C6H11N15O6 (P-1): calculated and measured properties

Volume. Calculations give 9.48 Å³/atom with r2SCAN+rVV10. Experiment gives 9.94 Å³/atom (104 K, diffraction).